Computed values

calcium indium chloride CaInCl6 (Fm-3m) by SCAN+rVV10 => electronic DOS in a window of about ±0.2 eV centered on the Fermi energy 1.127 states/eV per atom
Ti4Se6TeS (P1) by r²SCAN+D3(BJ)-ATM (remark: doubtful: it includes the strain energy of another functional's geometry) => heat of formation -1.28 eV/atom
C12H4F4Cl2Se2 (P-1) by rVV10 => V/N 13.3 Å3/atom
yttrium scandium oxide Y3ScO6 (R-3) by DFT-r2SCAN => C33 207.8 GPa, C44 65.48 GPa, Poisson's ratio (Hill) 0.309, polycrystalline longitudinal elastic wave velocity v_l 7.193 km/s, S-wave velocity of the polycrystalline material 3.780 km/s, θ_D from the mean sound velocity 520.4 K
In8P7Sb (P-4m2), at the lattice parameters of In8As7Sb by PET-OMAD-S (machine-learned potential) => C44 35.67 GPa, Poisson's ratio (Hill) 0.203, polycrystalline longitudinal elastic wave velocity v_l 4.098 km/s, S-wave velocity of the polycrystalline material 2.501 km/s, θ_D from the mean sound velocity 267.6 K
cobalt copper oxide CoCuO4 (Cmmm) by r²SCAN-L => net magnetic moment μ 0.48 μ_B/atom
Ti3Pb intermetallic (Pm-3m) by DFT-PBEsol => C44 83.30 GPa, Poisson's ratio (Hill) 0.382
Ba2Cd4InSi3 (P-4m2) by DFT-r2SCAN => volumetric mass density 6.072 g/cm^3, mean nearest-neighbor separation 2.892 angstrom, cell length a 4.667 angstrom, lattice constant c 11.59 angstrom, average first-shell bond length around the Cd site 2.797 angstrom
silver tin selenide Ag2SnSe3 (Cmc21), -4.5% biaxial strain parallel to (001) by DFT-r2SCAN => cell length a 12.21 angstrom, lattice parameter b 7.109 angstrom, lattice constant c 7.356 angstrom, volumetric mass density 5.941 g/cm^3, mean nearest-neighbor separation 2.534 angstrom, shortest Ag nearest-neighbour distance 2.563 angstrom [measured: Ag2SnSe3 (cubic): density 7.05 g/cm³ (synthesized at 6.5 GPa and 1000 C, X-ray density)]
Mg2ZrGeO6 (R3) by AM05 => V/N 10.7 Å3/atom
Zn2SiO4 phase II, -3% uniaxial strain parallel to [001] by rigid-ion Morse (force field) => V/N 11.3 Å3/atom [measured: unstrained Zn2SiO4 (R-3): volume 12.42 Å³/atom (diffraction)]
strontium calcium titanium oxide SrCaTi4O8 (Amm2) by DFT-PBEsol => heat of formation -3.03 eV/atom
AuPbSb (F-43m), on the lattice of AuSnSb by DFT-PBEsol => incompressibility 93 GPa
CoIrNiSi6 (P3m1) by DFT-HSE06 (remark: doubtful: it includes the strain energy of another functional's geometry) => heat of formation -0.44 eV/atom
CCl3F3Ge (C2/m) by BEEF-vdW (remark: doubtful) => electron effective mass 2.28 mₑ
CoRu2Cu (P4/mmm) by DFT-PBEsol => electronic DOS in a window of about ±0.2 eV centered on the Fermi energy 1.217 states/eV per atom, average Fermi velocity 3.278 10⁵ m/s, electron spin polarization in an energy window around E_F -12.40 %, highest spin magnetic moment among all atomic sites 0.627 μB, local orbital moment on the most magnetic species 0.023 μB